Calculated properties

wurtzite InSb (10-10) surface, film thickness 4.0 Å by PBEsol+D3(BJ) (remark: doubtful: it includes the strain energy of another functional's geometry) => γ_surf 0.54 J m⁻²
rhombohedral Cd2Zn3O5 (R3m), substitutional magnesium impurity at the zinc site (site 1 of 3), 1 out of 9 by PBE0 => calculated widest gap in the density of states around EF 1.935 eV, calculated energy gap between occupied and unoccupied states 1.935 eV [lab value: Cd0.4Zn0.6O (alloy, wurtzite, P63mc): optical gap = 2.95 eV (direct, electrodeposited polycrystalline film, optical transmission)]
InGaAlAs3 (P63mc), (10-10) surface, 7.1 Å film by r2SCAN => calculated VBM–CBM gap 1.27 eV
Nb2CP MAX phase by r2SCAN => ΔHf -0.92 eV per atom
γ′-Fe4N (Pm-3m) by PBE => net magnetization 1.99 μB per atom [lab value: saturation moment per atom = 1.76 μB (γ', low temperature)]
hexagonal In2SbI (P63mc), isolated sheet, 1L by r2SCAN+D3(BJ) (remark: doubtful) => E_vac − E_CBM 3.74 eV
hexagonal CoCu (10-10) surface (P63/mmc), film thickness 4.3 Å by PBEsol => average nearest-neighbor distance ⟨dNN⟩ 2.374 Å, slab thickness between the outermost nuclei 2.742 Å, shortest interatomic distance 2.291 Å
monoclinic Sn2S3Te (Pm) by LDA (remark: doubtful: it includes the strain energy of another functional's geometry) => ΔHf -0.35 eV per atom
orthorhombic TiTaC (Imma), neutral carbon vacancy (next to 2 Ta and 4 Ti), 24-site supercell, all Δμ = 0 relative to the elemental phases by PBEsol => formation enthalpy 2.65 eV
trigonal Mg3Zn2CdS3Se3 (P31m) by SevenNet-0 (machine-learned potential) => atomic volume 24.3 Å3/atom
Pt, substitutional palladium, 1 out of 27 by r2SCAN+SOC (remark: doubtful: it includes the strain energy of another functional's geometry) => energy of substitution -0.13 eV
ferroelectric orthorhombic ZrO2 (100) surface, film thickness 10.5 Å by HSE06 => E_vac − E_CBM 3.24 eV [lab value: ZrO2 (phase not stated): electron affinity = 2.5 eV]
orthorhombic HfTiN2 (Pmmm), +0.5% biaxial strain in the (100) plane ({110} of the parent cubic lattice) by PBE => density of states within about 0.4 eV of the Fermi energy 0.390 states/eV per atom
4H-SnS2 (P63mc) by HSE06@PBE => calculated VBM–CBM gap 1.91 eV [lab value: band gap = 2.22 eV (4-layer polytype, optical absorption)]
trigonal Ga4N3As (P3m1) by LDA => lattice parameter a 3.310 Å, c-axis lattice parameter 11.29 Å
trigonal HfZrTiN3 (P3m1), substitutional molybdenum impurity at the hafnium site, 1 out of 4 by PBEsol => density of states within about 0.4 eV of the Fermi energy 0.366 states/eV per atom